r²SCANh run on Ag6Mo10O33 in #2 finished: unit-cell edge length a = 7.511 angstrom, unit-cell parameter b = 8.204 angstrom, c = 11.275 angstrom, interaxial angle alpha = 83.41 degrees, β angle = 77.25 degrees, angle between the a and b axes = 74.47 degrees
vdW-DF2 run on Tl2Hg3S4 in #15 (remark: it relaxed far from the starting structure) finished: unit-cell edge length a = 12.295 angstrom, unit-cell parameter b = 7.001 angstrom, c = 14.139 angstrom, β angle = 110.08 degrees
AM05 run on lithium perchlorate in #62 finished: unit-cell edge length a = 8.730 angstrom, unit-cell parameter b = 7.050 angstrom, c = 4.952 angstrom [lab value: a = 8.645, b = 6.851, c = 4.825 Å (173 K, diffraction, on the paper's own axes)]
HSE06+D3 run on barite-type barium chromate finished: unit-cell edge length a = 9.000 angstrom, unit-cell parameter b = 5.503 angstrom, c = 7.268 angstrom [lab value: a = 9.103, b = 5.526, c = 7.337 Å (diffraction, on the paper's own axes)]
HSE06+D3 run on CsYHgSe3 in Cmcm finished: unit-cell edge length a = 4.179 angstrom, unit-cell parameter b = 15.566 angstrom, c = 10.902 angstrom [lab value: a = 4.223, b = 15.839, c = 10.997 Å (153 K, diffraction, on the paper's own axes)]
BEEF-vdW run on pyrophanite (manganese titanate) in #148 finished: unit-cell edge length a = 5.171 angstrom, c = 14.454 angstrom [lab value: a = 5.137 Å (ilmenite, 298 K)]
BEEF-vdW run on Na2Be4(B2O5)(BO3)2 in P1 finished: unit-cell edge length a = 8.934 angstrom, unit-cell parameter b = 12.928 angstrom, c = 15.406 angstrom, interaxial angle alpha = 89.99 degrees, β angle = 89.98 degrees, angle between the a and b axes = 69.71 degrees
r²SCANh run on palladium iodate in #61 finished: unit-cell edge length a = 6.002 angstrom, unit-cell parameter b = 6.118 angstrom, c = 14.834 angstrom [lab value: a = 5.839, b = 6.037, c = 15.071 Å (293 K, diffraction, on the paper's own axes)]
r²SCAN+rVV10 run on lanthanum copper oxytelluride in #129 finished: unit-cell edge length a = 4.164 angstrom, c = 9.277 angstrom [lab value: a = 4.181, c = 9.344 Å]
LAK run on Li3Al2 in #166 finished: unit-cell edge length a = 4.441 angstrom, c = 14.017 angstrom [lab value: a = 4.508, c = 14.259 Å]
vdW-DF3-opt2 run on L12 Pd3Pb finished: unit-cell edge length a = 4.074 angstrom [lab value: a = 4.022 Å (ordered Cu3Au type)]
BLYP run on LuCoC2 in Amm2 finished: unit-cell edge length a = 3.523 angstrom, unit-cell parameter b = 4.506 angstrom, c = 6.034 angstrom [lab value: a = 3.423, b = 4.489, c = 5.992 Å (orthorhombic CeNiC2-type, 298 K, Amm2 setting, single crystal XRD, on the paper's own axes)]
MS2 run on defect chalcopyrite mercury thiogallate finished: unit-cell edge length a = 5.586 angstrom, c = 10.262 angstrom [lab value: a = 5.507, c = 10.23 Å (tetragonal)]
vdW-DF-cx run on Th2S3 in Pnma finished: unit-cell edge length a = 10.819 angstrom, unit-cell parameter b = 3.907 angstrom, c = 10.726 angstrom [lab value: a = 10.99, b = 3.96, c = 10.85 Å (diffraction, on the paper's own axes)]
r²SCAN0 run on iodine monochloride in #14 finished: unit-cell edge length a = 12.752 angstrom, unit-cell parameter b = 4.410 angstrom, c = 11.765 angstrom, β angle = 114.87 degrees
r²SCAN+rVV10 run on Eu9MgB20O41S2 in #176 finished: unit-cell edge length a = 8.241 angstrom, c = 24.933 angstrom